ScCu3Ga2O6 [C2/m], on the lattice of ScCu3In2O6
functional: HSE03
theoretical smallest direct gap: 1.973 eV

MgAl2SnO6 [P-3m1], -3% biaxial strain in the (0001) plane
functional: HSE06
theoretical smallest direct gap: 1.590 eV

YInGa2O6 [P-3m1]
functional: LDA
theoretical smallest direct gap: 2.163 eV

In3AlGa2N6 [P31m]
functional: PBEsol
theoretical smallest direct gap: 0.683 eV

ordered Mg0.5Zn0.5F2 [P-421m], +2% biaxial strain in the (001) plane
functional: LDA
theoretical smallest direct gap: 4.627 eV

ordered In0.5Al0.5Sb [P3m1]
functional: revPBE
remark: doubtful: the gap is so narrow that the bands may be crossed or inverted
theoretical smallest direct gap: 0.119 eV

2H beta-gallium selenide, at 1.5 GPa
functional: r²SCAN+D3(BJ)
theoretical smallest direct gap: 1.415 eV
measured: GaSe (P63/mmc) at ambient pressure: smallest direct gap = 1.97 eV (powder, diffuse reflectance)

Sc2AlN3 [P-3m1]
functional: GW (G₀W₀@PBE)
theoretical smallest direct gap: 2.936 eV

C3Si3N8 [Pm]
functional: HSE06@PBE
theoretical smallest direct gap: 3.838 eV

Al2AsSb [P3m1]
functional: HSE06
theoretical smallest direct gap: 1.238 eV

Cu4Cl3Br [P3m1]
functional: r²SCAN+D3(BJ)
theoretical smallest direct gap: 1.017 eV

A-type lanthanum oxide, +2% biaxial strain in the (0001) plane
functional: HSE06
theoretical smallest direct gap: 5.426 eV
measured: La2O3 (C-form, Ia-3): optical gap = 5.6 eV (film, onset of strong absorption, UV absorption edge)

rhombohedral molybdenum disulfide
functional: non-SCC DFTB+LJ (tight binding)
theoretical smallest direct gap: 2.196 eV

NbBr4 (niobium tetrabromide) [C2/m], +1.5% biaxial strain in the (100) plane
functional: PBE0
theoretical smallest direct gap: 2.498 eV

Ba2TiSnO6 [Fm-3m], at 8 GPa
functional: revTPSS
theoretical smallest direct gap: 3.412 eV

GeSnO3 [Amm2]
functional: MS2
theoretical smallest direct gap: 2.493 eV